Calculated properties

Calculations on monoclinic Cs₄AgF₅ (C2/m) with SevenNet-l3i5 (machine-learned potential) yield a volume of 30.8 Å³/atom.
With PBEsol, we obtain for tetragonal BaSrZr₂O₆ (P4/mmm) a volume of 14.3 Å³/atom.
With bond-order (force field), we obtain for hexagonal cadmium telluride (P6₃mc) (-1% uniaxial strain along [1-100]) a volume of 34.0 Å³/atom. When unstrained CdTe (F-43m) is measured, the volume is 34.01 Å³/atom (diffraction).
Calculations on monoclinic cadmium metastannate (C2/m) (-2.4% biaxial strain in the (100) plane) with MACE-MPA-0 (machine-learned potential) yield a volume of 13.7 Å³/atom.
With LDA, we obtain for pyrite-type magnesium fluoride a volume of 9.6 Å³/atom. As measured, MgF2 (P42/mnm) has a volume of 10.88 Å³/atom (diffraction).
With MEAM (force field), we obtain for orthorhombic Co₄Pd (Cmcm) (-1.5% uniaxial strain along [100]) a volume of 11.8 Å³/atom.
Calculations on orthorhombic ZnFeNiO₄ (Imma) with PBE yield a volume of 10.1 Å³/atom.
Calculations on monoclinic Ti₇NiSi₈ (Pm) (+2.4% biaxial strain in the (001) plane) with PBEsol yield a volume of 14.6 Å³/atom.
Calculations on rhombohedral copper indium telluride (R3m) with PBEsol yield a volume of 29.3 Å³/atom. Experiment gives CuInTe2 (I-42d) a volume of 29.33 Å³/atom (diffraction).
Calculations on MgCdPb2O4 (I4mm) with rVV10 yield a volume of 18.3 Å³/atom.
Calculations on tetragonal RbCuO (I4/mmm) (started as I4/mmm) with MACE-MPA-0 (machine-learned potential) yield a volume of 23.0 Å³/atom. Experiment gives it a volume of 22.04 Å³/atom (diffraction).
With SevenNet-l3i5 (machine-learned potential), we obtain for tetragonal CoRu₃Ni₂Si₃ (I-4m2) a volume of 13.7 Å³/atom.
Calculations on orthorhombic ordered Sn₀.₂₅Si₀.₇₅ (Fmm2) (+0.75% biaxial strain in the (010) plane) with SevenNet-l3i5 (machine-learned potential) yield a volume of 25.2 Å³/atom.
With PBE, we obtain for rhombohedral AuSbO₂ (R-3m) a volume of 17.7 Å³/atom.
With GFN1-xTB (tight binding), we obtain for SnBi2Te4 (Cmme) a volume of 30.4 Å³/atom.
Calculations on tetragonal ordered Sc₀.₅In₀.₅N (P4/mmm) (-0.5% uniaxial strain along [110]) with LDA yield a volume of 11.7 Å³/atom.
With PBEsol, we obtain for tetragonal barium titanate (+1% biaxial strain in the (001) plane) a volume of 12.9 Å³/atom. In the lab, unstrained BaTiO3 (P4mm) shows a volume of 12.81 Å³/atom (298 K, diffraction).
With PBEsol, we obtain for MgCd4Zn3O8 (Pm) a volume of 13.9 Å³/atom.
With PBE+D3(BJ), we obtain for hexagonal lanthanum oxide (P-3m1) (+1% biaxial strain in the (0001) plane) a volume of 16.6 Å³/atom. In the lab, unstrained La2O3 (Ia-3) shows a volume of 18.62 Å³/atom (diffraction).
Calculations on InAuSb2 (P3m1) with MACE-MPA-0 (machine-learned potential) yield a volume of 32.9 Å³/atom.
Calculations on orthorhombic Pd₂NiAg₂Cu₇ (Pmm2) with LDA yield a volume of 12.3 Å³/atom.
With r2SCAN, we obtain for chalcopyrite BeSiN2 (I-42d) (+2.4% uniaxial strain along [001]) a volume of 8.4 Å³/atom. Experiment gives unstrained BeSiN2 (Pna21) a volume of 8.36 Å³/atom (diffraction).
Calculations on tetragonal In₃PAs₂ (I-4m2) with PET-OMAD-S (machine-learned potential) yield a volume of 27.3 Å³/atom.
Calculations on cubic In₄CN₃ (Pm-3m) with PBEsol yield a volume of 12.8 Å³/atom.
Calculations on B3 titanium carbide with GFN1-xTB (tight binding) yield a volume of 12.0 Å³/atom. Measurements on TiC (Fm-3m) find a volume of 10.13 Å³/atom (diffraction).
Calculations on tetragonal InGaAsSb (I-4m2) with r2SCAN yield a volume of 28.7 Å³/atom.
With r2SCAN, we obtain for stishovite (silica) (P4₂/mnm) a volume of 7.8 Å³/atom. When it is measured, the volume is 7.77 Å³/atom (diffraction).
Calculations on WMo2N3 (P-3m1) with PET-OMat-S (machine-learned potential) yield a volume of 10.1 Å³/atom.
With PET-OMAD-S (machine-learned potential), we obtain for tetragonal Sc₂AlN₃ (I4/mmm) a volume of 10.3 Å³/atom.
Calculations on rhombohedral KAgBrI (R3m) (at 1 GPa) with LDA yield a volume of 28.4 Å³/atom.
With PBE, we obtain for Ca2Ga2O5 (Ima2) a volume of 12.5 Å³/atom.
With PET-OMAD-S+D3(BJ) (machine-learned potential), we obtain for trigonal WMoSe₃Te (P3m1) (-2.4% biaxial strain in the (0001) plane) a volume of 19.1 Å³/atom.